Calculated properties

formula	symmetry	system	functional	remark	result	observed
ordered Mg0.5Zn0.5O	R3m, rhombohedral	+1.5% biaxial strain in the (0001) plane	MACE-MPA-0 (machine-learned potential)	without LO-TO splitting	top zone-centre optical mode 503 cm⁻¹	-
Ba2O6SnTi	P4/mmm, tetragonal	-	r2SCAN	-	volume per atom 13.4 Å³ per atom	-
HfS2Se2Zr	P1, triclinic	P1 order with 67% unlike pairs	PBEsol	-	calculated bandgap energy 1.60 eV	-
BiLi2NbO6	R3, rhombohedral	-	PW91	-	orientationally averaged effective hole mass (harmonic average) 2.280 mₑ	-
BaO6SrZr2	Pmm2, orthorhombic	+1.5% biaxial strain in the (001) plane, other dimensions held	r2SCAN	-	E(ε) − E(0) 7.922 meV atom⁻¹; average of the two in-plane principal stresses (tension taken as positive) 5.574 GPa	-
SnCdTe2	-	sheet	HSE06@PBE	doubtful	conduction band minimum below the vacuum level 3.83 eV	-
BrGa2Sb	R-3m, rhombohedral	-	PBEsol	-	formation energy per atom -0.20 eV per atom	-
ferruccite (NaBF4)	Cmcm	-	PBE	-	lattice parameter a 6.935 angstrom; lattice constant c 6.921 angstrom; ρ_calc 2.406 g/cm3; nearest-neighbor distance averaged over all atoms 1.571 angstrom; shortest B–neighbor distance in the first coordination shell 1.416 angstrom; longest B bond length in the first coordination shell 1.420 angstrom	a = 6.842, b = 6.272, c = 6.795 Å (293 K, synchrotron powder XRD, on the paper's own axes), density = 2.47 g/cm³ (293.15 K)
Cd2Co9Er	R-3m, rhombohedral	-	PBE	-	formation energy per atom 0.02 eV per atom	-
Co3FeMnNi3	P-4m2, tetragonal	+2% biaxial strain in the (001) plane	PBE	-	net magnetic moment μ 1.51 μB/atom	-
AgCu2Ni	R-3m, rhombohedral	-	EAM (force field)	without LO-TO splitting	top zone-centre optical mode 262 cm⁻¹	-
AlB2P2As	Imm2	-2% uniaxial strain along [010]	PBEsol	-	lattice parameter a 3.416 angstrom; lattice constant b 3.368 angstrom; lattice constant c 15.33 angstrom; ρ_calc 3.491 g/cm3; nearest-neighbor distance averaged over all atoms 2.072 angstrom; shortest P–neighbor distance in the first coordination shell 2.014 angstrom	-
Al2GaInSe6	P-3m1, trigonal	-	PBE+D3(BJ)	-	volume per atom 23.6 Å³ per atom	-
CaScSe2Te2Y	P2/m, monoclinic	-	HSE06	-	calculated minimum direct band gap 1.353 eV	-
BaO6SrTi2	P4mm, tetragonal	+0.8% uniaxial strain along [110]	PBEsol	-	calculated minimum direct band gap 2.137 eV	BaO6SrTi2 (alloy, Pm-3m): smallest direct gap = 3.96 eV (film, optical transmittance)
KLaO6Ru2	Amm2, orthorhombic	+4.5% biaxial strain in the (001) plane	PBEsol	without LO-TO splitting	top zone-centre optical mode 629 cm⁻¹	-
InN6Sc5	P2/m, monoclinic	-	PBEsol	-	orientationally averaged effective hole mass (harmonic average) 0.415 mₑ	-
Al7BaGeSr	P4mm, tetragonal	+1% biaxial strain in the (001) plane	PBE	-	lattice parameter a 4.617 angstrom; lattice constant c 10.93 angstrom; ρ_calc 3.466 g/cm3; nearest-neighbor distance averaged over all atoms 2.837 angstrom; shortest Sr–neighbor distance in the first coordination shell 3.504 angstrom; longest Sr bond length in the first coordination shell 3.539 angstrom	-
3R-GaSe	-	-3% biaxial strain in the (0001) plane	PBE+D3(BJ)	-	frequency of the lowest Γ-point optical mode (negative values denote imaginary frequencies) 56.86 cm⁻¹; orientationally averaged electronic relative permittivity εr,∞ 7.882; polarization-averaged long-wavelength refractive index 2.807	unstrained GaSe (phase not stated): electronic permittivity = 7 (single crystal, optical dielectric constant), refractive index = 3 (at 514 nm, coarsely rounded value)
BaCl2F2Zn	R-3m, rhombohedral	-	PBEsol	-	calculated minimum direct band gap 3.241 eV	-
F4K2Mg	I4/mmm, tetragonal	-	PET-MAD-S 1.6 (machine-learned potential)	-	volume per atom 14.7 Å³ per atom	-
CrMoN4W2	P-3m1, trigonal	-	PBEsol	doubtful	mean density of states in a window of roughly ±0.2 eV centred on EF 0.456 states/eV per atom	-
HfZrGe2O8	I-4	-	PBE	-	ρ_calc 7.054 g/cm3; nearest-neighbor distance averaged over all atoms 1.853 angstrom; lattice parameter a 4.901 angstrom; lattice constant c 10.64 angstrom; ⟨d⟩ from the Ge site to its 4 NNs 1.795 angstrom	-
ordered AlTe0.5Se0.5	P-6m2, hexagonal	-	rSCAN	doubtful: it includes the strain energy of another functional's geometry	formation energy per atom -0.63 eV per atom	-
FeO4YZn	R3m, rhombohedral	-	PBEsol	-	ρ_calc 5.338 g/cm3; nearest-neighbor distance averaged over all atoms 1.969 angstrom; lattice parameter a 3.478 angstrom; lattice constant c 24.42 angstrom; ⟨d⟩ from the Y site to its 6 NNs 2.251 angstrom	-
N2STh2	I4/mmm, tetragonal	-	r2SCAN	-	ρ_calc 8.809 g/cm3; nearest-neighbor distance averaged over all atoms 2.536 angstrom; lattice parameter a 3.973 angstrom; lattice constant c 12.52 angstrom; ⟨d⟩ from the S site to its 22 NNs 3.704 angstrom	N2STh2 (Ce2O2S type, P-3m1): density = 9.04 g/cm³ (X-ray density, X-ray diffraction)
GaP	-	two-dimensional structure	LAK	-	conduction band minimum below the vacuum level 3.56 eV	-
MnFe2Si	Fm-3m	-	SCAN	-	calculated bandgap energy 0.00 eV	-
Fe2PtNi	C2/m	-	r2SCAN	-	net magnetic moment μ 1.75 μB/atom	-
In3ScO6	R3	-	MACE-MPA-0 (machine-learned potential)	-	G_VRH 64.80 GPa; Young's modulus (Voigt–Reuss–Hill average) 170.8 GPa; elastic modulus C11 265.7 GPa; elastic modulus C12 134.2 GPa; elastic modulus C13 103.5 GPa; elastic modulus C33 210.2 GPa	-
Hf3SSe5	P3m1, trigonal	-	PET-OMAD-S+D3(BJ) (machine-learned potential)	-	formation energy per atom -1.37 eV per atom	-
HfVSe2Te2	-	sheet, on the lattice of HfTaSe2Te2	PBEsol	doubtful	work function φ 4.90 eV	-